Computed values

Al₃P₂As (Imm2, #44) was studied in r²SCAN (remark: doubtful: it includes the strain energy of another functional's geometry), where its formation energy equals -0.71 eV/atom.
LiYV3O8 (P3m1) was studied in PBE+U, where its formation energy equals -2.77 eV/atom.
Pt4Ga7Al (Amm2) was studied in PBEsol, where its formation energy equals -0.63 eV/atom.
BiAlCa₂O₆ (Fm3̄m, #225) was studied in PBE (remark: doubtful: it includes the strain energy of another functional's geometry), where its formation energy equals -2.10 eV/atom.
Within r²SCAN, ZrMoN2 (P-3m1) (remark: doubtful: it includes the strain energy of another functional's geometry) is found to have a formation energy of -0.98 eV/atom.
PtZrGe (F4̄3m, #216) was studied in PET-OMat-S (machine-learned potential), where its formation energy equals -1.01 eV/atom.
Within rSCAN, ordered GaTe₀.₅Se₀.₅ (P6̄m2, #187) (remark: doubtful: it includes the strain energy of another functional's geometry) is found to have a formation energy of -0.54 eV/atom.
Zr2Nb2WRe (C2/m) was studied in r²SCAN, where its formation energy equals -0.20 eV/atom.
Ni₄Co₃Ge₄ (P3m1, #156) was studied in PET-OMat-S (machine-learned potential), where its formation energy equals -0.18 eV/atom.
Within MACE-MPA-0 (machine-learned potential), Cr₂Mo₂CN₃ (P6̄m2, #187) (P6̄m2 ordering, 15% unlike pairs) is found to have a formation energy of -0.34 eV/atom.
AgLa₄LiO₈ (Cmmm, #65) was studied in PBE+D3(BJ) (remark: doubtful: it includes the strain energy of another functional's geometry), where its formation energy equals -2.66 eV/atom.
FeBC (P6̄m2, #187) was studied in PBEsol (remark: doubtful: it includes the strain energy of another functional's geometry), where its formation energy equals 0.18 eV/atom.
Within PBEsol, Ti₂PbBaO₆ (Amm2, #38) is found to have a formation energy of -2.80 eV/atom.
Within LDA, rock-salt YN (Fm-3m) (remark: doubtful: it includes the strain energy of another functional's geometry) is found to have a formation energy of -2.11 eV/atom. Measurements on it find a formation enthalpy of -71.5 kcal/mol, or -1.55 eV/atom (fcc, 298 K).
Within PBE+D3(BJ), Al₄TeSe₂S (P3m1, #156) is found to have a formation energy of -0.59 eV/atom.
Ni4Al3In (Im-3m) was studied in PBEsol, where its formation energy equals -0.48 eV/atom.
Within PBE, HfNiSi2 (Pmma) is found to have a formation energy of -0.48 eV/atom.
Within PBE, WP (P6₃mc, #186) (remark: doubtful: it includes the strain energy of another functional's geometry) is found to have a formation energy of 0.11 eV/atom.
CSi₂N₄ (P2₁/m, #11) was studied in PET-OMAD-S (machine-learned potential), where its formation energy equals -0.58 eV/atom.
Within TPSS, Mn₂PBr (P3m1, #156) (remark: doubtful: it includes the strain energy of another functional's geometry) is found to have a formation energy of -0.13 eV/atom.
Within PBE+D3(BJ), CsI₃ (I4/mmm, #139) is found to have a formation energy of -0.93 eV/atom. In the lab, CsI3 (Pnma) shows a formation enthalpy of -361.9 kJ/mol (298.15 K, National Bureau of Standards evaluation of measurements).
Within r²SCAN, TiZrSn₂O₆ (P4mm, #99) is found to have a formation energy of -2.57 eV/atom.
Within PBEsol, AlTaW2Mo4 (R-3m) is found to have a formation energy of -0.07 eV/atom.
GeSSe (Pc) was studied in LDA (remark: doubtful: it includes the strain energy of another functional's geometry), where its formation energy equals -0.28 eV/atom.
Within PBEsol, TiHfPb₂O₆ (Pmm2, #25) is found to have a formation energy of -2.53 eV/atom.
Within PBE, NbZrPb₂O₆ (P4/mmm, #123) (remark: doubtful: it includes the strain energy of another functional's geometry) is found to have a formation energy of -2.16 eV/atom.
AlAuF₄ (Cmmm, #65) was studied in PBE+D3 (remark: doubtful: it includes the strain energy of another functional's geometry), where its formation energy equals -2.33 eV/atom.
Within LDA, Mo₄S₃Se₄Te (Cm, #8) (remark: doubtful: it includes the strain energy of another functional's geometry) is found to have a formation energy of -0.75 eV/atom.
Within PET-OMat-S (machine-learned potential), Ni₃Zr₂Hf (Amm2, #38) is found to have a formation energy of -0.49 eV/atom.
MoReS3Se (Pmm2) was studied in optB88-vdW (remark: doubtful: it includes the strain energy of another functional's geometry), where its formation energy equals -0.70 eV/atom.
Within r²SCAN, PtSn4 (Ccce) (remark: doubtful: it includes the strain energy of another functional's geometry) is found to have a formation energy of -0.23 eV/atom.
Within PBE+D3, Cd₆S₄TeSe (R3, #146) is found to have a formation energy of -0.64 eV/atom.